First-principles data

At the GW (G₀W₀@PBE) level, Mg2C (Fm-3m) shows a computed band gap of 1.32 eV.
According to GGA-PBE, Hf2Zr3O10 (R-3m) (-1% uniaxial strain along [0001]) has a computed band gap of 3.41 eV.
As measured, SiO2 (phase not stated) has a band gap of 9.0 eV (300 K). According to GGA-PBE, beta-quartz silica has a computed band gap of 5.54 eV.
According to r²SCAN, MgLu₂TiO₆ (P4/mmm) has a computed band gap of 2.55 eV.
According to GGA-PBE, ZrGe₂O₆ (C222) has a computed band gap of 4.06 eV.
At the AM05 level, CrMnP₂ (P-3m1) shows a computed band gap of 0.00 eV.
According to HSE, Y2AlGaN4 (R3m) has a computed band gap of 1.57 eV.
At the r²SCAN level, TaMnMoP₃ (R3) (same cell size and shape as TaWMoP₃) shows a computed band gap of 0.00 eV.
When unstrained SrTiO3 (cubic perovskite, Pm-3m) is measured, the band gap is 3.2 eV. At the GW (G₀W₀@PBE) level, cubic STO (Pm-3m) (under biaxial strain of -3% in the (111) plane) shows a computed band gap of 3.30 eV.
According to GGA-PBEsol, a two-dimensional (2D) nanosheet of In₃Se₂S has a computed band gap of 1.54 eV.
According to r²SCAN, VSnS₃Se (P3m1) (+1.2% shear, axes [11-20] and [1-100]) has a computed band gap of 0.00 eV.
According to r²SCAN, tantalum carbide (P6₃/mmc) has a computed band gap of 0.00 eV.
At the GGA-PBE level, SnHfO₃ (I4/m) shows a computed band gap of 1.54 eV.
At the LDA level, Ge₂BiSb₃Se₈ (C222) shows a computed band gap of 0.00 eV.
At the r2SCAN+rVV10 level, TaNb₂MoCo₈ (P3m1) shows a computed band gap of 0.00 eV.
According to SCAN, VGeSi (Fdd2) has a computed band gap of 0.00 eV.
At the GGA-PBE level, BaAl₂PbO₆ (R32) (under 3 GPa) shows a computed band gap of 0.00 eV.
According to HSE, VWO₅ (Pmn2₁) has a computed band gap of 1.43 eV.
According to GGA-PBEsol, wolframite-type scandium tantalate (under biaxial strain of +1.6% in the (100) plane) has a computed band gap of 4.01 eV.
Measurements on Al0.5Ga1.5O3 (alloy, monoclinic beta, C2/m) find a band gap of 5.15 eV (film, XPS energy loss onset). According to GGA-PBE, AlGa3O6 (Cm) (+2% biaxial strain in the (010) plane, other dimensions held) has a computed band gap of 2.29 eV.
According to r2SCAN0, sodium tungstate (Fd-3m) (under uniaxial strain of -4.5% in the [111] direction) has a computed band gap of 7.84 eV.
According to HSE, a sheet of InSe (+2.4% biaxial strain in its plane) has a computed band gap of 1.79 eV.
According to GGA-PBEsol, thortveitite-type magnesium pyroarsenate has a computed band gap of 3.19 eV.
At the GW (G₀W₀@PBE) level, Ga₂SeS (P6₃mc) (biaxially strained by -1.5% in the (0001) plane, cell otherwise fixed) shows a computed band gap of 2.14 eV.